DFT-r2SCAN predicts that LaCuAs2 [P4/nmm] has a formation energy of -1.0 eV/atom.
r2SCAN+rVV10 gives C12H20N12Na2NiO18 [P-1, triclinic] a formation energy of -0.9 eV/atom.
DFT-r2SCAN predicts that layered perovskite RbLaNb2O7 [Imma, orthorhombic] has a formation energy of -3.1 eV/atom.
DFT-r2SCAN predicts that ScCuAs2 [I4/mmm, tetragonal] has a formation energy of -0.8 eV/atom.
DFT-r2SCAN gives NpOSe [P4/nmm, tetragonal] a formation energy of -2.7 eV/atom.
DFT-r2SCAN predicts that TiV3S8 [P63mc, hexagonal] has a formation energy of -1.1 eV/atom.
r2SCAN+rVV10 gives SrAl2As2 [R-3m, rhombohedral] a formation energy of -0.8 eV/atom.
DFT-r2SCAN gives ScAu [Cmcm, orthorhombic] a formation energy of -0.9 eV/atom. As measured, ScAu (Pm-3m) has a formation enthalpy of -152 kJ/mol, or -0.789 eV/atom.